With PBEsol, we obtain for ferric niobate (Cmmm) (+2% biaxial strain in the (001) plane) (remark: not the ground state) a computed energy gap of 0.00 eV. Experiment gives unstrained FeNbO4 (alloy, Pbcn) a band gap of 2.08 eV (photoelectrochemical spectral response).
With PET-MAD-S 1.6 (machine-learned potential), we obtain for NbSi4C5 (R3m) an elastic constant C44 of 87.25 GPa, a VRH Poisson's ratio of 0.236, a polycrystalline longitudinal sound velocity of 9.781 km s⁻¹, a transverse sound velocity v_t of the polycrystalline aggregate of 5.747 km s⁻¹ and a Debye temperature (elastic) of 850.2 K.